DFT results

At the PET-OMat-S (machine-learned potential) level, tetragonal zirconium vanadium silicide (Zr2VSi2) (#127) (remark: without LO-TO splitting) shows a highest-frequency Γ mode without LO–TO splitting of 436 cm⁻¹.
According to PET-MAD-S 1.6+D3(BJ) (machine-learned potential), triclinic C7H7ClO4 (#2) (P = 2 GPa) (remark: without LO-TO splitting) has a highest-frequency Γ mode without LO–TO splitting of 3577 cm⁻¹.
According to GGA-PBEsol, monoclinic lead tin cadmium sulfide (Pb3Sn2CdS6) (#12) (remark: without LO-TO splitting) has a highest-frequency Γ mode without LO–TO splitting of 235 cm⁻¹.
At the r2SCAN meta-GGA level, monoclinic Cs2UO2Cl4 (#12) (under biaxial strain of +4.5% in the (010) plane) (remark: without LO-TO splitting) shows a highest-frequency Γ mode without LO–TO splitting of 905 cm⁻¹. In the lab, unstrained Cs2UO2Cl4 (C2/m) shows a highest zone-centre phonon of 922 cm⁻¹ (infrared spectroscopy).
According to PET-OMAD-S (machine-learned potential), rhombohedral Cd2PCl (#160) (remark: without LO-TO splitting) has a highest-frequency Γ mode without LO–TO splitting of 304 cm⁻¹.
At the EAM (force field) level, rhombohedral intermetallic Co2Pt3Cu2 (#160) (remark: without LO-TO splitting) shows a highest-frequency Γ mode without LO–TO splitting of 268 cm⁻¹.
At the GGA-PBEsol level, tetragonal strontium magnesium cadmium silicide (SrMgCdSi2) (#131) (remark: without LO-TO splitting) shows a highest-frequency Γ mode without LO–TO splitting of 391 cm⁻¹.
According to SevenNet-l3i5 (machine-learned potential), Ti2MoCo6Ni3 (R3m) (remark: without LO-TO splitting) has a highest-frequency Γ mode without LO–TO splitting of 281 cm⁻¹.
According to MACE-MPA-0 (machine-learned potential), YLuC3N6 (R3) (remark: without LO-TO splitting) has a highest-frequency Γ mode without LO–TO splitting of 2097 cm⁻¹.
At the MACE-MPA-0 (machine-learned potential) level, orthorhombic intermetallic MnCo8Pt2Pd (#38) (remark: without LO-TO splitting) shows a highest-frequency Γ mode without LO–TO splitting of 228 cm⁻¹.
According to MACE-MPA-0 (machine-learned potential), tetragonal Ba2GaO3Br (#129) (remark: without LO-TO splitting) has a highest-frequency Γ mode without LO–TO splitting of 560 cm⁻¹.
At the GGA-PBEsol level, tetragonal zirconium niobium cobalt silicide (ZrNbCoSi2) (#119) (remark: without LO-TO splitting) shows a highest-frequency Γ mode without LO–TO splitting of 511 cm⁻¹.
At the PET-MAD-S 1.6 (machine-learned potential) level, Ca4SnTe5 (I4/mmm) (remark: without LO-TO splitting) shows a highest-frequency Γ mode without LO–TO splitting of 189 cm⁻¹.
At the HSE06+D3(BJ) level, tetragonal Ti2SiAsTe2 (#115) (remark: without LO-TO splitting) shows a highest-frequency Γ mode without LO–TO splitting of 379 cm⁻¹.
According to GAM, YAu2Al2 (I4/mmm) (remark: doubtful: it relaxed to a cell whose proportions differ from the given one's by over 8%; without LO-TO splitting) has a highest-frequency Γ mode without LO–TO splitting of 341 cm⁻¹.
At the PET-OMat-S (machine-learned potential) level, monoclinic Cd3SbCl3 (#6) (remark: without LO-TO splitting) shows a highest-frequency Γ mode without LO–TO splitting of 224 cm⁻¹.
At the GGA-PBEsol level, Fe4TiSi3 (P4/mmm) (remark: without LO-TO splitting) shows a highest-frequency Γ mode without LO–TO splitting of 477 cm⁻¹.
At the DFT-LDA level, cubic CsTlNaYCl6 (#216) (remark: without LO-TO splitting) shows a highest-frequency Γ mode without LO–TO splitting of 313 cm⁻¹.
At the GGA-PBEsol level, rhombohedral potassium oxide (K2O) (#166) (remark: without LO-TO splitting) shows a highest-frequency Γ mode without LO–TO splitting of 291 cm⁻¹.
At the PET-OMat-S+D3(BJ) (machine-learned potential) level, trigonal scandium gallium tungsten oxide (ScGaWO6) (#163) (remark: without LO-TO splitting) shows a highest-frequency Γ mode without LO–TO splitting of 788 cm⁻¹.
According to rVV10, MgNi5 (Cmmm) (remark: without LO-TO splitting) has a highest-frequency Γ mode without LO–TO splitting of 340 cm⁻¹.
At the PET-OMat-S (machine-learned potential) level, Mn4Co3Ni (P4/mmm) (remark: without LO-TO splitting) shows a highest-frequency Γ mode without LO–TO splitting of 291 cm⁻¹.
At the PET-OMat-S (machine-learned potential) level, Os2Ir (C2/m) (remark: without LO-TO splitting) shows a highest-frequency Γ mode without LO–TO splitting of 179 cm⁻¹.
At the PET-OMat-S+D3(BJ) (machine-learned potential) level, rhombohedral ordered Mg0.2Cd0.4Hg0.4Se (#160) (remark: without LO-TO splitting) shows a highest-frequency Γ mode without LO–TO splitting of 291 cm⁻¹.